crystal & symmetry & theory & remark & formation energy [eV/atom] & lab value \\
\hline
orthorhombic BaSrCuO3 & Imm2, No. 44 & DFT (PBEsol) & - & -2.1 & - \\
tetragonal GaGe & I-4m2, No. 119 & DFT (PBEsol) & - & 0.1 & - \\
hexagonal WPI & P-6m2, No. 187 & PBE+D3(BJ) & - & 0.2 & - \\
orthorhombic CaAg & Cmcm, No. 63 & PET-MAD-S 1.6 (machine-learned potential) & - & -0.3 & formation enthalpy -56 kJ/mol (by solution calorimetry) \\
orthorhombic TiGeSi2O8 & Immm, No. 71 & DFT (PBEsol) & - & -2.6 & - \\
tetragonal Hg4S2TeSe & P-4m2, No. 115 & DFT (PBEsol) & - & -0.2 & - \\
GaAl3P3As & Pmm2 & DFT (LDA) & doubtful: it includes the strain energy of another functional's geometry & -0.5 & - \\
cubic Tb4CoGa12 & Im-3m, No. 229 & DFT (PBE) & - & -0.6 & - \\
MoZrN2 & P4/mmm & DFT (PBE) & - & -0.9 & - \\
trigonal Sn3Ge2Si & P3m1, No. 156 & DFT (PBE) & - & 0.1 & - \\
Si4Ge3C & P-43m & DFT (PBEsol) & - & 0.2 & - \\
cubic Ag2KInF6 & Fm-3m, No. 225 & DFT (LDA) & doubtful: it includes the strain energy of another functional's geometry & -1.9 & - \\
Al2Ga3N5 & R3m & DFT (LDA) & - & -1.2 & - \\
rhombohedral GaAlNP & R3m, No. 160 & DFT (LDA) & - & -0.5 & - \\
orthorhombic NbV & Cmmm, No. 65 & MACE-MPA-0 (machine-learned potential) & - & 0.1 & - \\
orthorhombic iron vanadate & Cmmm, No. 65 & DFT (LDA) & - & -2.3 & FeVO4 (P-1): formation enthalpy -277.72 kcal/mol (298 K) \\